Crystal  Space group  System  Method  Volume [Å³ per atom]  experimental value
Na  Im-3m  -  DFT (PBEsol)  36.3  volume 37.98 Å³/atom (78 K, diffraction)
F3H5Mg4  Imm2, no. 44  -  DFT (PBE)  10.7  -
sphalerite (SZn)  -  -0.5% uniaxial deformation along [111]  PET-MAD-S 1.6 (machine-learned potential)  19.5  unstrained SZn (F-43m): volume 19.09 Å³/atom (diffraction)
wurtzite ZnO  P63mc  +2% biaxial strain in the (0001) plane  Tersoff (force field)  12.0  unstrained ZnO (P63mc): volume 11.90 Å³/atom (298 K, diffraction)
zinc-blende AlAs  F-43m, no. 216  -1.6% uniaxial deformation along [001]  DFT (PBEsol)  22.8  unstrained AlAs (F-43m): volume 22.67 Å³/atom (diffraction)
CuAu-ordered AlAs2Ga  P-4m2, no. 115  -  DFT (PBEsol)  22.8  -
CsCl-type CaPd  Pm-3m, no. 221  -  optB86b-vdW  21.3  -
wurtzite GaN  P63mc, no. 186  -0.75% (0001) biaxial strain  CHGNet 0.3.0+D3(BJ) (machine-learned potential)  11.4  unstrained GaN (P63mc): volume 11.52 Å³/atom (diffraction)
Ru-Ir compound Ru2Ir  P-3m1, no. 164  -  DFT (PBEsol)  13.6  -
B2 MgLa  Pm-3m  +2% uniaxial strain along [001]  r2SCAN meta-GGA  31.7  unstrained MgLa (Pm-3m): volume 31.17 Å³/atom (diffraction)
Pb3CdS4 (lead cadmium sulfide)  R-3m, no. 166  -  PET-OMAD-S (machine-learned potential)  24.1  -
marcasite-type FeSe2  -  P = 6 GPa  DFT (PBEsol)  15.3  FeSe2 (Pnnm) at ambient pressure: volume 16.61 Å³/atom (diffraction)
rock-salt SSr  -  +0.5% uniaxial deformation along [001]  DFT (PBE)  28.2  unstrained SSr (Fm-3m): volume 27.27 Å³/atom (diffraction)
hcp Mg  -  -  DFT (PBEsol)  22.5  volume 23.24 Å³/atom (diffraction)
L12 Al3Sc  Pm-3m, no. 221  +1.6% (111) biaxial strain  r2SCAN meta-GGA  17.5  -
CSi3  P3m1  -  DFT (PBE)  14.9  -
BaPb2As2  P-3m1  -  PET-OMAD-S (machine-learned potential)  31.6  -
Hf-Zn compound HfZn3  Fm-3m, no. 225  -  r2SCAN meta-GGA  15.7  -
O3-NaO2Rh  -  -3% (0001) biaxial strain  DFT (PBEsol)  10.4  unstrained NaO2Rh (R-3m): volume 10.75 Å³/atom (diffraction)
L12 InPt3  Pm-3m, no. 221  -  MACE-MPA-0 (machine-learned potential)  16.7  volume 15.86 Å³/atom (diffraction)
löllingite-type As2Ru  -  -  PET-OMat-S (machine-learned potential)  17.2  volume 16.61 Å³/atom (diffraction)
B2 AgMg  Pm-3m, no. 221  -  DFT (PBEsol)  17.7  volume 18.00 Å³/atom (diffraction)
antifluorite Li2S  Fm-3m, no. 225  P = 3 GPa  PET-OMAD-S (machine-learned potential)  14.1  Li2S (Fm-3m) at ambient pressure: volume 15.62 Å³/atom (diffraction)
Zr2HfN3 (zirconium hafnium nitride)  P-3m1, no. 164  -  WC  11.8  -
AgAl  I41/amd  -  DFT (PBEsol)  16.2  AgAl (R-3m): volume 17.18 Å³/atom (diffraction)
rock-salt NaF  Fm-3m  +2% uniaxial strain along [111]  PBE+D3  12.5  unstrained NaF (Fm-3m): volume 12.44 Å³/atom (303 K, diffraction)
La-Pb compound LaPb3  Pm-3m, no. 221  -  DFT (PBE)  30.7  volume 30.16 Å³/atom (diffraction)
cubic CdF2  -  -  MS2  13.0  volume 13.03 Å³/atom (diffraction)
zinc-blende AlP  F-43m  -  GFN1-xTB (tight binding)  21.5  -
cubic perovskite F3NaZn  -  -  r2SCAN meta-GGA  12.7  F3NaZn (Pnma): volume 11.72 Å³/atom (293 K, diffraction)
SrHgO2  R-3m  -  DFT-LDA  19.0  SrHgO2 (P3221): volume 20.14 Å³/atom (diffraction)
LaCuO2 (lanthanum copper oxide)  C2/m, no. 12  -  PBEsol+U  17.9  LaCuO2 (R-3m): volume 18.10 Å³/atom (diffraction)